compound, symmetry, case, observed, method, result
iron tribromide, "R3̄, no. 148", -, -, r2SCAN+rVV10, theoretical minimum direct band gap 1.04 eV
ReMn2Ni3, P4/mmm, -, -, DFT (PBE), formation enthalpy -0.08 eV/atom
CaIn2S4, Fd-3m, -, volume 22.33 Å³/atom (diffraction), r2SCAN meta-GGA, average volume per atom 24.8 Å3/atom
BaAl₂, "Fd3̄m, no. 227", -, -, DFT (PBE), average volume per atom 25.6 Å3/atom
(331) KAcTe₂ surface, "Fm3̄m, no. 225", -, -, r2SCAN+rVV10, surface energy σ 0.45 J m⁻²
(101̄2) TiVN₂ surface, "P6₃/mmc, no. 194", -, -, r2SCAN meta-GGA, surface energy σ 1.57 J m⁻²
CsLaSnH, "Cmcm, no. 63", -, -, r2SCAN meta-GGA, net magnetization 0.00 μB per atom
(0001) Ca₃Pb₂Bi₂O₁₂ surface, "R3̄, no. 148", atoms: as cut, -, r2SCAN+rVV10, ionization energy (IE) calculated with a semilocal XC functional 3.58 eV; E_vac − E_CBM (semilocal DFT) 1.84 eV
"Zn ZIF with 2-H linkers containing Cl at the 4,5-positions", -, -, -, our DFT code (PBE-D3), bulk modulus under uniform strain 7.32 GPa; static dielectric constant 2.37; Di 8.25 Å
BMe(OCH2CF3)(NMe2) at 250 °C, -, -, -, B3LYP-D3(BJ) saddle energies with OrbMol vibrations in transition-state theory, log₁₀ of the oxide selectivity S_oxide 4.04
(111) ThBi₂ surface, "P4/nmm, no. 129", -, -, DFT (PBE), surface energy σ 0.60 J m⁻²
B-doped Fe Σ5(210) grain boundary, -, -, -, VASP (PBEsol), solute segregation energy ΔE_seg -2.73 eV per solute; embrittling potency -1.07 eV per solute; segregation energy of the least favorably bound solute -2.73 eV; dilation perpendicular to the boundary plane 0.457 Å